According to DFT (PBEsol), TaCrAlC [P63mc] has a lowest zone-center optical phonon frequency (negative if imaginary) of 72.96 1/cm.

According to optB88-vdW, the neutral Zr self-interstitial in HfZr2Pd4As4 [P1] (33 atoms per supercell) has a DOS within ~0.4 eV of EF of 0.412 states/eV per atom.

At the r2SCAN meta-GGA level, the neutral P self-interstitial in In2Ga4P3As3 [P-4m2] (relative to the pure elements, supercell of 24 atoms) shows a defect formation energy of 3.0 eV.

At the DFT (PBEsol) level, an Ir4Ni(100) slab [I4/m] (8.9 Å thick film) shows a DOS within ~0.2 eV of EF of 1.289 states/eV per atom.

According to HSE06 hybrid DFT, an Ag2InGaSe2Te2(100) slab [C2] (6.2 Å thick film) (remark: doubtful: the cells may differ in a second way, such as a distortion that only some of them made, so their differences needn't come from the stated change) has a computed minimum vertical band gap of 1.609 eV.

At the DFT (PBEsol) level, a neutral Zr-on-Ta antisite defect in ZrTaNb2 [P4/mmm] (relative to the pure elements, supercell of 32 atoms) shows a defect formation energy of 0.3 eV.

According to r2SCAN meta-GGA, a neutral Co-on-Pt antisite defect (next to 6 Co, 2 Pt and 4 Ta) in TiTaCo4Pt2 [Pmm2] (32 atoms per supercell) (remark: doubtful) has a DOS within ~0.4 eV of EF of 0.475 states/eV per atom, a spin polarization near the Fermi level of -71.57 %, a net spin magnetisation per cell of 12.06 Bohr magnetons and a maximum spin magnetic moment on a single atom of 1.658 Bohr magnetons.

According to r2SCAN+SOC, Ru2Al11Pb [P1] (two widely spaced dopants) (remark: doubtful: the average over energy may be far from the value at the Fermi level itself, and can even change the other way) has a DOS within ~0.4 eV of EF of 0.279 states/eV per atom.

In experiments on undoped Ce3Pt3Bi4 (I-43d), the band gap is 0.01 eV (single crystal, transport gap, twice the activation energy, fitted above about 50 K, resistivity and Hall effect). According to HSE06 hybrid DFT, a Ge atom occupying a Bi lattice site in Ce3Pt3Bi4 [I-43d] (1 out of 16) has a computed maximum bandgap in the neighbourhood of the Fermi energy of 0.563 eV and a computed E_LUMO − E_HOMO of 0.000 eV.

According to r2SCAN meta-GGA, the (001) surface of rock-salt KBr [Fm-3m] (16.4 Å film) has an optical absorption of the free-standing film at λ = 589 nm of 0.000 % and an optical absorption of the free-standing film at λ = 193 nm of 4.184 %.

According to DFT (PBEsol), a Cr5Co(100) slab [Cmmm] (5.9 Å thick film) (remark: doubtful) has a work function φ of 5.0 eV.

According to r2SCAN meta-GGA, the (10-10) surface of Sr2LaTe3 [P-3m1] (11.9 Å film) has a work function φ of 3.2 eV.

In experiments on Cd0.5Ca0.5O (alloy, Fm-3m), the optical gap is 2.83 eV. According to AM05, CaCdO2 [P4/mmm] has a computed Eg of 0.0 eV.

According to DFT (PBEsol), a Zn atom occupying an Al lattice site in La5GaAl2 [I4/mcm] (1 out of 8) has a DOS within ~0.4 eV of EF of 1.090 states/eV per atom.

According to rVV10, a NaSrAs(110) slab [F-43m] (15.1 Å thick film) has an ionization potential of 3.8 eV.

According to r2SCAN+rVV10, a neutral missing N atom (site 1 of 3) in LaCoN3 [C2/m] (30 atoms per supercell) has a computed maximum bandgap in the neighbourhood of the Fermi energy of 0.465 eV and a computed E_LUMO − E_HOMO of 0.465 eV.

According to optB88-vdW, Ta2Nb2W5 [Immm] (remark: doubtful: it includes the strain energy of another functional's geometry) has an alloy formation enthalpy from the I4/mmm parent compounds Nb4W5 and Ta4W5 of -1.411 meV/atom.

At the HSE06 hybrid DFT level, a neutral missing Si atom in YIrSi [Pnma] (relative to the pure elements, supercell of 24 atoms) (remark: doubtful: it includes the strain energy of another functional's geometry) shows a defect formation energy of 3.1 eV.

At the r2SCAN meta-GGA level, a neutral missing Ag atom (site 5 of 5) in Ag7Te3Se [Cm] (33 atoms per supercell) shows a DOS within ~0.4 eV of EF of 0.430 states/eV per atom.

According to HISS+SOC, a neutral Nb-on-W antisite defect in Nb2WCrC2 [P4mm] (24 atoms per supercell) has a DOS within ~0.4 eV of EF of 0.362 states/eV per atom.

According to DFT (PBEsol), Hf substituting for Ta (next to 4 Ir and 4 Mo) in Ta4Mo3Ir [Pmmm] (25% Hf) (remark: doubtful: the average over energy may be far from the value at the Fermi level itself, and can even change the other way) has a DOS within ~0.4 eV of EF of 0.607 states/eV per atom.

According to vdW-DF-cx, a neutral missing Au atom (next to 6 Ba and 1 Pd) in Ba6PdAu2Ag [R3] (relative to the pure elements, supercell of 30 atoms) (remark: doubtful: it includes the strain energy of another functional's geometry) has a defect formation energy of 1.3 eV.

According to DFT-LDA, an As atom occupying a Mo lattice site in barium molybdate [C2/c] (1 out of 4) has a net spin magnetisation per cell of 1 Bohr magnetons and a maximum spin magnetic moment on a single atom of 0.174 Bohr magnetons.

At the PBEsol+DMFT level, Cr substituting for Ca (10-fold site) in Ca3SiO [Imma] (4.17% Cr) shows a long-time d-shell moment in the paramagnet (maximum over sites) of 4.622 Bohr magnetons and a largest instantaneous d-shell magnetic moment of 4.668 Bohr magnetons.